First-principles data

Pb3CdS4 (space group Imma, No. 74) by DFT (PBEsol) -> cell volume per atom 24 Å^3/atom
MgZn3Hg2Te6 (space group C2, No. 5) by hybrid DFT (HSE06) -> cell volume per atom 32 Å^3/atom
Au6In5Bi (space group R32), +3% uniaxial strain along [1-100] by PET-OMAD-S (machine-learned potential) -> cell volume per atom 23 Å^3/atom
Rh3Ni3Ru2Al8 (space group P4/mmm, No. 123) by PET-OMat-S (machine-learned potential) -> cell volume per atom 13 Å^3/atom
Ca4AgSnN2 (space group Amm2), +2.4% uniaxial strain along [001] by PET-OMAD-S (machine-learned potential) -> cell volume per atom 21 Å^3/atom
rock-salt InP (space group Fm-3m) by DFT-LDA -> cell volume per atom 20 Å^3/atom [experimental value: InP (F-43m): volume = 25.41 Å³/atom (diffraction)]
Ta5Rh (space group Cmmm), +3% uniaxial strain along [100] by HSE03 -> cell volume per atom 17 Å^3/atom
CdZn4S2Se3 (space group Imm2, No. 44), -2% equibiaxial strain in (100) by hybrid DFT (HSE06) -> cell volume per atom 22 Å^3/atom
MgZn3STe3 (space group Amm2), -1% uniaxial strain along [100] by DFT (PBEsol) -> cell volume per atom 27 Å^3/atom
TiCo4Al3 (space group I4/mmm, No. 139), under an applied pressure of 3 GPa by DFT (r2SCAN) -> cell volume per atom 12 Å^3/atom
UCo3 (space group R-3m, No. 166), +3% equibiaxial strain in (0001) by DFT (PBEsol) -> cell volume per atom 13 Å^3/atom
Ru3CuGa4 (space group R-3m) by DFT (r2SCAN) -> cell volume per atom 13 Å^3/atom
KNbO3 (space group P4mm), +2% biaxial strain in the (110) plane by DFT (PBEsol) -> cell volume per atom 13 Å^3/atom [experimental value: unstrained KNbO3 (P4mm): volume = 12.98 Å³/atom (diffraction)]
PtIn3 (space group I4/mmm) by DFT (r2SCAN) -> cell volume per atom 21 Å^3/atom
YAuO2 (space group P6_3/mmc, No. 194), uniaxial strain ε = +3% along [11-20] by DFT (PBEsol) -> cell volume per atom 16 Å^3/atom
LaCuGa3 (space group I4mm, No. 107), uniaxial strain ε = -1% along [110] by WC -> cell volume per atom 19 Å^3/atom [experimental value: unstrained LaCuGa3 (I4mm): volume = 19.17 Å³/atom (293 K, diffraction)]